Computed values

Crystal  Symmetry  Case  Method  Cell volume per atom [A^3/atom]  expt.
TiSiC2  P3m1, no. 156  +1.5% uniaxial deformation along [1-100]  PBE  11.9  -
BaSrHg10  P6/mmm, no. 191  -  PET-OMAD-S (machine-learned potential)  26.6  -
SnGe2Si5  P3m1  at 4 GPa  PET-OMat-S (machine-learned potential)  21.7  -
FeB-type HfSi  Pnma  +1% uniaxial strain along [100]  rev-vdW-DF2  17.1  unstrained HfSi (Pnma): volume 16.97 Å³/atom (diffraction)
Ti4C3Si MAX phase  -  -  PET-MAD-S 1.6 (machine-learned potential)  11.6  -
CaZn2PAs  P3m1, no. 156  -  MACE-MPA-0 (machine-learned potential)  20.5  -
Cd2ZnSeTe2  P3m1, no. 156  -  PET-OMAD-S (machine-learned potential)  30.1  -
Pb2MgS2Se  P-3m1  +1% biaxial strain in the (0001) plane  PBEsol  24.0  -
Ge2STe  Cm, no. 8  biaxial ε_∥ = -2%, (001) plane  PBEsol  22.1  -
ZrTiCo2Sb2  P-4m2  -  LDA  17.0  -
IrNiSi4  R-3m, no. 166  external pressure of 2 GPa  SevenNet-0 (machine-learned potential)  14.4  -
HfZrW2P4  Pmm2, no. 25  biaxial ε_∥ = -0.75%, (010) plane  CHGNet 0.3.0 (machine-learned potential)  16.2  -
Fe2CoNi  P4/mmm, no. 123  -  EAM (force field)  11.4  -
TaV2W3  Cmmm, no. 65  -  SevenNet-l3i5 (machine-learned potential)  15.7  -
Cu3Au-type PdCu3  -  -  PBEsol  12.2  volume 12.56 Å³/atom (diffraction)
CdHgZn2S4  P3m1, no. 156  biaxial ε_∥ = +2%, (10-10) plane  SevenNet-l3i5+D3(BJ) (machine-learned potential)  22.8  -
W3MoS4Se4  P3m1, no. 156  biaxial ε_∥ = -1%, (0001) plane  PET-OMat-S+D3(BJ) (machine-learned potential)  18.4  -
Hg-1223 (HgBa2Ca2Cu3O8)  -  -  r2SCAN  14.9  -
Ni5Au3  I4/mmm, no. 139  -  PBE  13.6  -
B4N3P  Cm, no. 8  -  PBE  7.4  -
TaAs  I4_1md, no. 109  -  PBEsol  17.1  -
SnSiC2  Pmm2, no. 25  -  rev-vdW-DF2  14.9  -
In4Se3S  Cm, no. 8  biaxial ε_∥ = +1.5%, (100) plane  PBE+D3(BJ)  29.1  -
HfTaC2  R-3m  -  PBEsol  11.5  -